Calculated properties

Formula  Symmetry  Case  Functional  Remark  Result  expt.
ScBa2BiO6  P4/mmm  -  DFT-PBEsol  -  lattice parameter a 4.210 Å; c lattice constant 8.384 Å; D_calc 6.979 g/cc; mean nearest-neighbor separation 2.241 Å; shortest O–neighbor distance in the first coordination shell 2.068 Å; longest O–X distance (X = first-shell neighbor) 2.124 Å  -
HfS2  -  sheet  DFT-r2SCAN  -  ionisation energy 6.8 eV  -
scandium oxyfluoride (ScOF)  R-3m  -  DFT-PBEsol  -  softest optical mode frequency at q = 0 (negative if unstable) 182.9 1/cm; ⟨ε_∞⟩ 3.977; orientationally averaged refractive index in the long-wavelength limit 1.994; birefringence (n_e − n_o) -0.122  -
IrRu2WO8  Imm2  at 10 GPa  DFT (LDA)  -  D(E) averaged from about 0.4 eV below to about 0.4 eV above E_F 0.410 states/eV per atom  -
HfRhGe  P-62m  at 4 GPa  DFT-r2SCAN  -  average volume per atom 16 Å³/atom  -
AuHf2  I4/mmm  +1.5% biaxial strain in the (001) plane  PET-MAD-S 1.6 (machine-learned potential)  -  softest optical mode frequency at q = 0 (negative if unstable) 84.32 1/cm  -
hafnium silicate (HfSiO4)  I-4m2  +1.5% biaxial strain in the (001) plane  DFT (LDA)  without LO-TO splitting  highest Γ-point phonon frequency 791 1/cm  unstrained HfSiO4 (I41/amd): highest zone-centre phonon = 1018 cm⁻¹ (Raman spectroscopy)
ordered Hf0.5Zr0.5Ge2SiO8  C2/m  -2.25% biaxial strain in the (001) plane  PET-MAD-S 1.6 (machine-learned potential)  -  average volume per atom 10 Å³/atom  -
HfTiO4  I-4m2  -  revPBE  -  average volume per atom 13 Å³/atom  -
Sn2Pd2CuAg3  Amm2  -  PET-OMat-S (machine-learned potential)  without LO-TO splitting  highest Γ-point phonon frequency 169 1/cm  -
BeZn3Te4  Cm  +2% uniaxial strain along [001]  DFT-PBE  -  lattice parameter a 14.86 Å; b-axis lattice constant 8.506 Å; c lattice constant 7.555 Å; D_calc 5.312 g/cc; mean nearest-neighbor separation 2.566 Å; shortest Zn–neighbor distance in the first coordination shell 2.653 Å  -
cobalt monogermanide (CoGe)  F-43m  -  MACE-MPA-0 (machine-learned potential)  -  energy difference ΔE with respect to the C2/m phase 701.0 meV/atom  -